According to r2SCAN, Ca$_2$BaSbN [P6$_3$/mmc] has a bulk elastic modulus of 50 GPa.
At the r2SCAN level, Al$_4$MgSiP$_6$ [I2$_1$2$_1$2$_1$] shows a calculated density of 2.33 g/cm³, a decomposition energy ΔE$_d$ (compound minus competing phases) of 22 meV per atom and a cohesive energy of 4.08 eV per atom.
At the vdW-DF-cx level, marcasite-type copper diselenide shows an average volume per atom of 19.2 Å3/atom. When it is measured, the volume is 19.43 Å³/atom (diffraction).
According to r2SCAN, NbON [Pca21] has an average volume per atom of 10.5 Å3/atom. As measured, NbON (P21/c) has a volume of 10.65 Å³/atom (diffraction).